{"formula": "Zr3Ta3Al2C4", "sg": "P3m1", "case": "neutral vacant Zr site (Va_Zr) (site 3 of 3), 36-atom cell, from the pure elements", "xc": "HSE06", "remark": "doubtful: it includes the strain energy of another functional's geometry", "E_form [eV]": 6.36}
{"formula": "BaRh2P2", "sg": "I4/mmm", "case": "Ni substituting for Rh, 1 in 10", "xc": "r²SCAN", "substitutional energy [eV]": 0.71}
{"formula": "Hf2As", "sg": "P4/nmm", "xc": "r²SCAN", "atomic volume [Å3/atom]": 19.0}
{"formula": "CdHg2S3(100) slab", "sg": "I-4m2", "case": "6.2 Å film", "xc": "GW (G0W0@r²SCAN)", "theoretical band gap [eV]": 2.58}
{"formula": "Ta4Nb5Rh", "sg": "P4/mmm", "xc": "PBEsol", "atomic volume [Å3/atom]": 17.2}
{"formula": "InN", "case": "Y-on-In substitution (Y_In), 1 in 24", "xc": "r²SCAN", "cell length a [Å]": 3.558, "length of lattice vector c [Å]": 5.722, "average bond length at the dopant site (4 nearest neighbors) [Å]": 2.240, "change in average atomic volume [%]": 0.630}
{"formula": "Mg3La3IrPd2", "sg": "P-62m", "xc": "vdW-DF-C09", "remark": "doubtful: it includes the strain energy of another functional's geometry", "E_form [eV/atom]": -0.59}
{"formula": "NaLiZnSe2", "sg": "C2/m", "xc": "r²SCAN", "average electron effective mass [m0]": 0.21}
{"formula": "SnSeTe", "sg": "P21/m", "xc": "r²SCAN", "D(E) averaged from about 0.4 eV below to about 0.4 eV above EF [states/eV per atom]": 0.243}
{"formula": "Tl2PtCl6", "sg": "Fm-3m", "xc": "r²SCAN", "atomic volume [Å3/atom]": 26.5, "experimental value": "volume 25.79 Å³/atom (diffraction)"}
{"formula": "Ruddlesden–Popper Sr3V2O7", "xc": "HSE06", "D(E) averaged from about 0.4 eV below to about 0.4 eV above EF [states/eV per atom]": 0.231}
{"formula": "Ti5Al", "sg": "Cmmm", "xc": "PBEsol", "remark": "doubtful: it relaxed to a cell whose proportions differ from the given one's by over 8%", "theoretical band gap [eV]": 0.00}